{"formula": "rhombohedral ZnNiC2O6", "sg": "R-3, rhombohedral", "xc": "vdW-DF-cx", "largest local magnetic moment (spin contribution) [μB]": 1.581}
{"formula": "orthorhombic OsSb2", "sg": "Pnnm, orthorhombic", "case": "+1% uniaxial strain along [100]", "xc": "GGA-PBEsol", "remark": "doubtful: the gap is so narrow that the bands may be inverted", "electron effective mass [mₑ]": 0.64}
{"formula": "monoclinic ordered Sn0.25Si0.75O2", "sg": "C2, monoclinic", "case": "+3% uniaxial strain along [010], other dimensions held", "xc": "GGA-PBEsol", "electron effective mass [mₑ]": 0.77}
{"formula": "Ti", "sg": "Im-3m", "xc": "GGA-PBE", "mean atomic volume [Å3/atom]": 17.3, "measured": "volume 17.68 Å³/atom (298 K, diffraction)"}